Calculated properties

Calculations on PdNi4Cu4In3 (P3m1) (at 9 GPa) with AM05 yield a calculated band gap of 0.00 eV.
With PBEsol, we obtain for tetragonal Sc3CoCu2 (P4/mmm) a calculated band gap of 0.00 eV.
Calculations on trigonal ordered Ga0.5Al0.5Se0.75S0.25 (P3m1) with GLLB-SC yield a calculated band gap of 1.97 eV.
Calculations on triclinic ordered CuBS0.5Se1.5 (P1) (C2 order with 50% unlike pairs) with M06-SX yield a calculated band gap of 2.57 eV.
Calculations on trigonal ordered Al0.5Ga0.5N (P3m1) (P3m1 order with 50% unlike pairs) with PBEsol yield a calculated band gap of 2.84 eV.
With evGW@r2SCAN, we obtain for Cd3ZnSe4 (P-43m) (on the lattice of Cd3ZnS4) a calculated band gap of 2.27 eV.
With HSE12, we obtain for Ni2CuSe6 (C2/m) (-2% uniaxial strain along [010]) a calculated band gap of 0.00 eV.
Calculations on rhombohedral Pd3AgCu2Au2 (R3m) with HSE06 yield a calculated band gap of 0.00 eV.
With DD-PBE0, we obtain for triclinic C12H10Cl2ZnN2O4 (P-1) a calculated band gap of 5.24 eV.
Experimentally, NbAs (I41md) has a band gap of 0 eV (metallic, no gap). Calculations on NbAs (Cmcm) with PBEsol yield a calculated band gap of 0.00 eV.
Calculations on hexagonal RbPbBi (P63mc) with HSE06 yield a calculated band gap of 0.48 eV.
With PBEsol+SOC, we obtain for cubic PbTi2HfO6 (Fm-3m) (at 8 GPa) a calculated band gap of 0.00 eV.